Computed values

crystal & symmetry & case & method & remark & result & observed \\
\hline
InGa2P3 & Cmc21 & - & PBE & - & mean distance from In to its 4 nearest neighbours 2.570 Å & - \\
FeNiI$_4$ & P2$_1$/m & ultrathin sheet, layer number N = 1 & HSE06 & - & magnetic moment 1.00 μB per atom & - \\
TaWSSe$_3$ & P3m1 & tellurium-on-sulfur substitution (TeS), 1/4 substitution & LDA & doubtful: it includes the strain energy of another functional's geometry & substitution energy 1.52 eV & - \\
HfSnS$_2$Se$_2$ & Pm & - & PBE & doubtful: it includes the strain energy of another functional's geometry & formation energy -0.85 eV per atom & - \\
WRuN$_2$ & P3m1 & neutral carbon at an interstitial site ($\mathrm{C_{i}}$), calculated in a cell of 32 atoms & PBE & - & density of states within about 0.4 eV of the Fermi level 0.477 states/eV per atom & - \\
GaAl3N4 & P3m1 & - & PBE0@PBE & - & calculated band gap 5.35 eV & Al0.75Ga0.25N (alloy, wurtzite, P63mc): band gap = 5.25 eV (film, 300 K, deep-UV photoluminescence) \\
body-centered cubic Mo & - & (1 1 0) face, 8.9-Å-thick slab & r²SCAN+rVV10 & doubtful: it includes the strain energy of another functional's geometry & surface energy 3.37 J/m² & Mo (bcc, Im-3m): mean surface energy = 2.2 J/m² \\
Mn3Sn & P63/mmc & - & PBE & - & largest spin moment on one atom 1.676 μB & ordered moment = 3 μB (for Mn, by neutron diffraction) \\